DFT results

crystal & symmetry & case & experiment & functional & remark & result \\
\hline
ZnGeN$_{2}$ & P$\bar{6}$m2 & - & - & LDA & doubtful & DOS within ~0.2 eV of E$_{F}$ 0.338 states/eV per atom \\
Hg$_{2}$AsI & P3m1 & - & - & PW91 & - & ΔH$_{f}$ -0.1 eV/atom \\
HfVO$_{4}$ & P2$_{1}$/c & - & - & PBE & - & volume 11 Å³/atom \\
BPO$_{4}$ & P1 & -3% biaxial strain in the (001) plane & unstrained BPO4 (P3121): volume 9.48 Å³/atom (diffraction) & PBEsol & - & volume 10 Å³/atom \\
Cs$_{2}$AgYCl$_{6}$ & Fm$\bar{3}$m & +1% biaxial strain in the (001) plane & - & MS2 & - & theoretical E$_{g}$ 4.2 eV \\
CoAl2 & Fddd & - & - & PET-OMat-S (machine-learned potential) & - & min. optical phonon freq. at Γ (imag. as negative) 85.40 cm-1 \\
Hf$_{3}$S$_{5}$Se & - & two-dimensional crystal, +0.75% biaxial strain in its plane & - & PET-OMAD-S+D3(BJ) (machine-learned potential) & without LO-TO splitting & highest optical phonon frequency at Γ 312 cm-1 \\
EuPb3 & P4/mmm & - & - & PBEsol & - & lattice parameter along the a axis 4.858 angstrom; cell length c 4.826 angstrom; theoretical density 11.28 g/cm^3; mean nearest-neighbour distance 3.424 angstrom; shortest Eu–neighbor distance in the first coordination shell 3.424 angstrom; maximum first-shell bond length around europium 3.435 angstrom \\
PdTiSi$_{2}$ & Pmn2$_{1}$ & - & - & MACE-MPA-0 (machine-learned potential) & - & bulk modulus 118 GPa \\
RuPtPdNi & Pmmm & +1.5% shear strain between [001] and [010] & - & PBE & doubtful & average band velocity magnitude at E$_{F}$ 3.025 10⁵ m/s \\
MgW & Cmmm & -1.5% biaxial strain in the (001) plane & unstrained MgW (P2/c): volume 32.58 Å³/atom (diffraction) & SCAN & - & volume 16 Å³/atom \\
Zr2SiGeO8 & I-4 & - & - & HSE06@PBE & - & theoretical E$_{g}$ 6.2 eV \\
YLiS$_{2}$O$_{8}$ & Amm2 & - & - & LDA & - & maximum first-shell bond length around oxygen 1.505 angstrom \\
InBN$_{2}$ & Pmma & - & - & LDA & doubtful & hole eff. mass (directional harmonic avg.) 0.728 m_0 \\
HfPbGeSiO$_{8}$ & P2 & - & - & PBE & - & volume 11 Å³/atom \\
ZrPt$_{3}$Se$_{5}$Te$_{3}$ & P3m1 & - & - & rev-vdW-DF2 & - & lattice parameter along the a axis 3.881 angstrom; cell length c 21.81 angstrom; theoretical density 8.486 g/cm^3; mean nearest-neighbour distance 2.643 angstrom \\
β-NaS & P63/mmc & at 6 GPa & NaS (R-3m) at ambient pressure: volume 26.23 Å³/atom (diffraction) & PBE & - & volume 19 Å³/atom \\
Ge$_{2}$SbAlTe$_{5}$ & P3m1 & - & - & HSE06 & - & theoretical E$_{g}$ 0.3 eV \\
perovskite NaWO$_{3}$ & - & - & - & PBEsol & doubtful & DOS within ~0.2 eV of E$_{F}$ 0.185 states/eV per atom \\
Fe$_{2}$PCl & - & two-dimensional crystal & - & PBEsol & - & net spin moment 1.1 μB/atom \\
HgZnSe2 & P3m1 & - & - & Stillinger-Weber (force field) & - & volume 25 Å³/atom \\
AuBiSe$_{4}$ & P2/m & - & - & PBE & - & DOS within ~0.2 eV of E$_{F}$ 0.167 states/eV per atom \\
CoAs & Pnma & -1.5% biaxial strain in the (001) plane & - & SevenNet-l3i5 (machine-learned potential) & - & E(ε) − E(0) 3.424 meV per atom; ⟨σ$_{∥}$⟩ (tension positive) -2.709 GPa \\
rhombohedral CsGeI$_{3}$ & - & - & - & PBEsol & without LO-TO splitting & highest optical phonon frequency at Γ 130 cm-1 \\